Computed values

SrTa4O11 in P6322, no. 182, Ag_Ta (site 1 of 2), substituted fraction x = 1/8 by TPSSh → computed largest gap near E_F 2.748 eV, computed occupied-unoccupied gap 1.608 eV
MgRh2Si (001) surface in Cmcm, no. 63, 17.5 Å thick by PET-OMat-S (machine-learned potential) → surface formation energy 1.74 J/m2
wurtzite-derived Zn2PN3, Sn_Zn, substituted fraction x = 1/12 by DD-r2SCANH+SOC → computed largest gap near E_F 2.823 eV, computed occupied-unoccupied gap 2.823 eV; vs measured: undoped Zn2PN3 (Cmc21): band gap 3.8 eV (powder, 295 K, diffuse reflectance)
Ga5AlP4As2 in Pm, N substituting for P (site 1 of 4), 1 in 8 by LDA (remark: doubtful: it includes the strain energy of another functional's geometry) → substitution energy 0.75 eV